DFT results

rev-vdW-DF2 gives indium phosphide (+3% uniaxial strain along [001]) a volume of 26.6 Å³/atom. Experimentally, unstrained InP (F-43m) has a volume of 25.03 Å³/atom (diffraction). DFT-PBEsol predicts that K$_{2}$CaF$_{4}$ (I4/mmm, #139) has a density of 2.515 g/cm³, a mean distance to the nearest neighbour of 2.289 Å, a lattice constant a of 4.381 Å, a lattice constant c of 13.37 Å and a mean distance from the Ca site to its 6 nearest neighbours of 2.201 Å. PBEsol on HSE06 bands + SOC predicts that ScAlN$_{2}$ (P$\bar{4}$m2, #115) (-1% biaxial strain in the (001) plane) (remark: doubtful) has an electron mobility at 300 K (mean over directions) of 264.3 cm²/(V s), an electron mobility at 300 K (in the strained plane, on average) of 283.8 cm²/(V s), an electron mobility at 300 K (normal to the strained plane) of 225.4 cm²/(V s), a hole mobility at 300 K (mean over directions) of 54.18 cm²/(V s) and a hole mobility at 300 K (normal to the strained plane) of 100.5 cm²/(V s). DFT (LDA) gives PtAl$_{3}$ (P$\bar{6}$m2, #187) a computed band gap of 0.00 eV. PET-MAD-S 1.6 (machine-learned potential) gives Li$_{2}$SiN$_{2}$ (I4/mmm, #139) a lowest optical phonon at the zone centre (negative if imaginary) of 191.8 cm⁻¹. PET-OMAD-S (machine-learned potential) predicts that antiperovskite Ca$_{3}$NBi has a volume of 22.7 Å³/atom. In experiments on it, the volume is 23.36 Å³/atom (diffraction). PET-OMat-S (machine-learned potential) gives LiAlGe (P4/nmm) a lowest optical phonon at the zone centre (negative if imaginary) of 72.57 cm⁻¹. DFT-PBEsol predicts that CsCl-type CsBr (Pm-3m) has a volume of 38.3 Å³/atom. DFT-r2SCAN predicts that KTcSe4 (I41/a) has a formation energy of -0.46 eV/atom. AM05 predicts that Ba$_{2}$MgWSe$_{6}$ (Fm$\bar{3}$m, #225) has a formation energy of -1.00 eV/atom. MS2 gives LiInSi (F$\bar{4}$3m, #216) a volume of 20.0 Å³/atom. DFT-PBEsol predicts that CuPt (P-6m2) (remark: without LO-TO splitting) has a highest zone-center phonon of 242 cm-1.